{"formula": "Ca2LaZn3", "sg": "P4/mmm", "xc": "PBEsol", "volume [Å³ per atom]": 24.1}
{"formula": "Y4BiTe3", "sg": "Cmmm", "xc": "HSEsol+SOC", "volume [Å³ per atom]": 28.6}
{"formula": "Au2C3SeS2", "sg": "P-1", "xc": "PET-OMAD-S (machine-learned potential)", "volume [Å³ per atom]": 18.0}
{"formula": "HgCd2ZnTe4", "sg": "P-42m", "xc": "Stillinger-Weber (force field)", "volume [Å³ per atom]": 32.4}
{"formula": "LuLaO2Te", "sg": "I4mm", "xc": "LDA", "volume [Å³ per atom]": 19.1}
{"formula": "In3Y3SeS5", "sg": "Cm", "xc": "PBEsol", "volume [Å³ per atom]": 25.1}
{"formula": "YFeF6", "sg": "C2/m", "xc": "rVV10", "volume [Å³ per atom]": 13.6}
{"formula": "Ni2CuAg5Al2", "sg": "Pm", "xc": "MACE-MPA-0 (machine-learned potential)", "volume [Å³ per atom]": 15.6}
{"formula": "CuZnAg4La8Mg2", "sg": "P2/m", "xc": "HSE06", "volume [Å³ per atom]": 28.5}
{"formula": "In4AgMg5", "sg": "P4/mmm", "xc": "PBEsol", "volume [Å³ per atom]": 21.6}
{"formula": "Cu2MgSrSi2", "sg": "C2/m", "xc": "r2SCAN", "volume [Å³ per atom]": 18.2}
{"formula": "AlPd3", "sg": "P4/mbm", "xc": "PET-OMat-S (machine-learned potential)", "volume [Å³ per atom]": 14.9}
{"formula": "Ga5InPt2Zr8", "sg": "I4/mmm", "xc": "HSE06", "volume [Å³ per atom]": 18.9}
{"formula": "Hg2SeTe", "sg": "Pmn2_1", "xc": "r2SCAN", "volume [Å³ per atom]": 32.5}
{"formula": "Ga3Pt3Mg", "sg": "R-3", "xc": "r2SCAN", "volume [Å³ per atom]": 16.3}
{"formula": "Ti2FeLiO6", "sg": "R3", "xc": "HSE06", "remark": "not the ground state", "volume [Å³ per atom]": 10.0}
{"formula": "Pb2O3", "sg": "R-3", "observed": "Pb2O3 (P21/c): volume = 15.28 Å³/atom (diffraction)", "xc": "PBEsol", "volume [Å³ per atom]": 16.7}
{"formula": "TaMo2WS8", "sg": "Imm2", "xc": "rev-vdW-DF2", "volume [Å³ per atom]": 18.2}
{"formula": "Al2ScYO6", "sg": "Pmn2_1", "xc": "r2SCAN", "volume [Å³ per atom]": 9.8}
{"formula": "Mg2EuSi2", "sg": "Fmmm", "xc": "PET-OMat-S (machine-learned potential)", "volume [Å³ per atom]": 21.7}
{"formula": "MgHgS2", "sg": "Pmn21", "xc": "PBEsol", "volume [Å³ per atom]": 23.9}
{"formula": "Be2Zr", "sg": "P6/mmm", "xc": "PBEsol", "volume [Å³ per atom]": 13.3}
{"formula": "Ca6AuAg", "sg": "I4/mmm", "xc": "PBEsol", "volume [Å³ per atom]": 31.6}
{"formula": "GaPd6CaSr", "sg": "Cm", "xc": "PET-OMAD-S (machine-learned potential)", "volume [Å³ per atom]": 18.1}